{"compound": "rhombohedral LaLuCO", "space_group": "R3m, #160", "system": "neutral lutetium monovacancy, 28-atom supercell, elemental reference states", "method": "PBE+D3", "remark": "doubtful: it includes the strain energy of another functional's geometry", "formation enthalpy [eV]": 6.0}
{"compound": "Si3GeO8", "space_group": "Cmmm", "system": "Ga substituting for Si (site 2 of 2), 1 in 6", "method": "r2SCAN", "lattice constant a [Å]": 6.028, "unit-cell parameter b [Å]": 6.120, "unit-cell parameter c [Å]": 5.512, "average distance from the impurity site to the 6 nearest atoms [Å]": 1.921, "relative change in volume per atom [%]": 3.725}
{"compound": "PbSb2O6-type CaSb2O6", "space_group": "P-31m", "system": "(11-20) surface, 7.9 Å film", "method": "HSE06@PBE", "electron affinity [eV]": 5.1}
{"compound": "thortveitite-type Mn2P2O7", "method": "PBE", "magnetic moment per atom [μB per atom]": 0.9}
{"compound": "triclinic CaCdZn2Br8", "space_group": "P-1, #2", "method": "PBE+D3(BJ)", "formation enthalpy [eV/atom]": -1.3}
{"compound": "monoclinic Mg3ZnSeS3", "space_group": "Cm, #8", "method": "PET-OMAD-S (machine-learned potential)", "cell volume per atom [Å^3/atom]": 23}
{"compound": "trigonal In3PAsSb", "space_group": "P3m1, #156", "system": "(11-20) face, film 8.7 angstroms in thickness", "method": "PBE+D3(BJ)", "electron affinity [eV]": 3.9}
{"compound": "trigonal ordered WSe1.25Te0.75", "space_group": "P3m1, #156", "system": "substitutional iodine impurity at the selenium site (site 3 of 5), 20% I substitution", "method": "LDA", "remark": "doubtful", "net spin magnetization integrated over the cell [Bohr magnetons]": 0.098, "highest spin moment of any atom [Bohr magnetons]": 0.050}
{"compound": "tetragonal SrCaTi2O6", "space_group": "I-42m, #121", "system": "substitutional indium impurity at the titanium site, 1 out of 8", "method": "PBEsol", "remark": "doubtful: the moment doesn't fit the electron count, so bands are partly filled on this k-mesh", "net spin magnetization integrated over the cell [Bohr magnetons]": 0.798, "highest spin moment of any atom [Bohr magnetons]": 0.055}
{"compound": "Sb", "space_group": "C2/m", "system": "under -1% of biaxial strain in the (10-10) plane", "method": "PBE+SOC", "remark": "doubtful", "mean density of states in a window of roughly ±0.4 eV centred on EF [states/eV per atom]": 0.169}
{"compound": "rhombohedral ScTe2Sb3Se", "space_group": "R3m, #160", "method": "PBE", "theoretical energy band gap [eV]": 0.0}
{"compound": "diamond (C)", "system": "(110) face, H-terminated 5.0 Å slab", "method": "PBE", "IP [eV]": 3.5}
{"compound": "rhombohedral ZnHfSb2", "space_group": "R3m, #160", "system": "(11-20) face, film 4.5 angstroms in thickness", "method": "HSE06@PBE", "theoretical energy band gap [eV]": 1.2}
{"compound": "trigonal CoI2", "space_group": "P-3m1, #164", "system": "2D sheet, N = 2 layers", "method": "LDA", "mean density of states in a window of roughly ±0.2 eV centred on EF [states/eV per atom]": 0.915, "spin polarization near the Fermi level [%]": 90.51, "highest spin moment of any atom [Bohr magnetons]": 0.844}
{"compound": "AlN", "system": "(11-20)-oriented slab, approx. thickness 11 Å, In instead of the outermost Al", "method": "HSE06@PBE", "IP [eV]": 5.9}
{"compound": "Sn3CGe2", "space_group": "P3m1", "system": "(11-20) surface, 8.1 Å film", "method": "PBE", "remark": "doubtful: it includes the strain energy of another functional's geometry", "surface energy σ [J m-2]": 0.4}
{"compound": "cubic PdSb2", "space_group": "Pa-3, #205", "system": "(111) face, film 3.7 angstroms in thickness", "method": "PBEsol", "mean density of states in a window of roughly ±0.4 eV centred on EF [states/eV per atom]": 0.314}
{"compound": "orthorhombic LiC", "space_group": "Immm, #71", "system": "(010) face, film 9.6 angstroms in thickness", "method": "PET-MAD-S 1.6 (machine-learned potential)", "surface energy σ [J m-2]": 0.9}
{"compound": "triclinic Al3P2As", "space_group": "P1, #1", "system": "neutral phosphorus monovacancy (site 4 of 4), 24-atom supercell, elemental reference states", "method": "PET-OMat-S (machine-learned potential)", "formation enthalpy [eV]": 3.9}
{"compound": "inverse spinel Mg2TiO4", "space_group": "Imma", "system": "neutral O vacancy (next to 3 Mg and 1 Ti), 28-atom cell, from the pure elements", "method": "PBEsol", "remark": "doubtful: it includes the strain energy of another functional's geometry", "formation enthalpy [eV]": 6.3}
{"compound": "nickeline (NiAs)", "space_group": "P63/mmc, #194", "system": "neutral nickel monovacancy, 32-atom supercell", "method": "r2SCAN", "mean density of states in a window of roughly ±0.4 eV centred on EF [states/eV per atom]": 0.504}
{"compound": "cubic YB6", "space_group": "Pm-3m, #221", "system": "neutral boron monovacancy, in the boron-rich limit, using a cell of 28 atoms", "method": "PBE", "remark": "doubtful: it includes the strain energy of another functional's geometry", "formation enthalpy [eV]": 2.8}
{"compound": "cubic ZrSiO4", "space_group": "F-43m, #216", "method": "PBE", "cell volume per atom [Å^3/atom]": 24, "expt.": "ZrSiO4 (I41/amd): volume = 10.95 Å³/atom (diffraction)"}
{"compound": "CoNi3Si4", "system": "(100)-oriented slab, thickness ≈ 8 Å, indices referred to the ordered cell, Sn substituted for the outermost Si", "method": "PW91", "theoretical energy band gap [eV]": 0.0}